Tl3FeCl5 (I4/mcm): theory against experiment

### Volume
| source | value | notes |
|---|---|---|
| expt. | 28.89 Å³/atom | diffraction |
| r2SCAN+U | 28.67 Å³/atom | calculated |
| DFT (r2SCAN) | 28.42 Å³/atom | calculated |
| DFT (PBE) | 30.34 Å³/atom | calculated |